HSE run on Ca2MgSi2O7 (dicalcium magnesium disilicate) in No. 113 finished: calculated band gap = 6.28 eV [experiment: optical gap 7.0 eV (roughly, between 10 K and room temperature, from the excitation spectra of Eu²⁺)]
rev-vdW-DF2 run on V2CAs2 in R-3m, +1.5% biaxial strain in the (0001) plane finished: calculated band gap = 0.00 eV
LDA run on Rb3AlF6 in No. 87 finished: calculated band gap = 5.91 eV
GGA-PBEsol run on Ta2SnO6 in C2/c, +2% uniaxial strain along [010] finished: calculated band gap = 2.18 eV
HSE run on Zr2Ti2CN3 in R3m finished: calculated band gap = 0.00 eV
HSE06+D3(BJ) run on hexagonal GaTe in P63/mmc, at 4 GPa finished: calculated band gap = 0.44 eV [experiment: GaTe (P63/mmc): smallest direct gap 1.45 eV (film, optical transmission)]
PBE0-1/3 run on Ga3Se2S in No. 156, at p = 8 GPa finished: calculated band gap = 2.50 eV
HSE run on TiMoTaC3 in No. 12 finished: calculated band gap = 0.00 eV
r²SCAN run on HfCoCu4 in No. 216 finished: calculated band gap = 0.00 eV
HSEsol run on Ti4Ta4TeSe3 in No. 107, constrained to the Hf4Ta4TeSe3 lattice finished: calculated band gap = 0.00 eV
BEEF-vdW run on Cr4CoGaS8 in No. 216 (remark: doubtful: so small a gap may close between the k-points) finished: calculated band gap = 0.07 eV
B1WC run on Li2SrGeS3Se in No. 8, constrained to the Li2BaGeS3Se lattice finished: calculated band gap = 3.08 eV